Calculated properties

CsRb₂ReO₄ in #112 by PBEsol → cell volume per atom 21.6 Å³ per atom
C₂H₆N₄Se₂ in #14, at a pressure of 1.5 GPa by rVV10 → cell volume per atom 10.7 Å³ per atom
C24H16S2 in P21/c, at 1.5 GPa by HSE06+D3 → cell volume per atom 9.0 Å³ per atom [expt.: C24H16S2 (P21/c) at ambient pressure: volume = 10.14 Å³/atom (293 K, diffraction)]
Al₃Te₂Se₂ in #12, (100)-plane biaxial strain: +1.5% by r2SCAN → cell volume per atom 24.2 Å³ per atom
AgAl3Bi2Se2 in P-4m2, at 2 GPa by MS-PBEl → cell volume per atom 27.6 Å³ per atom
PdNi₆Cu₃Sn₂ in #164 by SevenNet-0 (machine-learned potential) → cell volume per atom 12.9 Å³ per atom
VMo₈ in #139, (001)-plane biaxial strain: +0.8% by LDA → cell volume per atom 14.9 Å³ per atom
C₆H₁₆O₄P₂ in #2 by HSE06+D3 → cell volume per atom 8.8 Å³ per atom [expt.: volume = 9.21 Å³/atom (294 K, diffraction)]
PtPdSe₃S in #1 by r2SCAN+D3(BJ) → cell volume per atom 21.6 Å³ per atom
Co6PtGe4 in P3m1, -3% biaxial strain in the (0001) plane by r2SCAN (remark: doubtful) → cell volume per atom 13.0 Å³ per atom
C₆H₁₂Cl₂HgN₄Te₃ in #2 by r2SCAN+D3(BJ) → cell volume per atom 13.9 Å³ per atom
Ba3NbO5 in Immm by MACE-MPA-0 (machine-learned potential) → cell volume per atom 18.5 Å³ per atom
cadmium monoxide in #194 by PET-MAD-S 1.6 (machine-learned potential) → cell volume per atom 13.0 Å³ per atom [expt.: CdO (Fm-3m): volume = 12.95 Å³/atom (diffraction)]
La₂YBiTe₂ in #44, ε_[001] = -1.2%, uniaxial by r2SCAN → cell volume per atom 33.3 Å³ per atom
CaAg2 in Imma, -2% biaxial strain in the (001) plane by CHGNet 0.3.0 (machine-learned potential) → cell volume per atom 23.3 Å³ per atom [expt.: unstrained CaAg2 (Imma): volume = 23.05 Å³/atom (diffraction)]
In₂GaTe₂S in #99, at a pressure of 4 GPa by rev-vdW-DF2 → cell volume per atom 26.0 Å³ per atom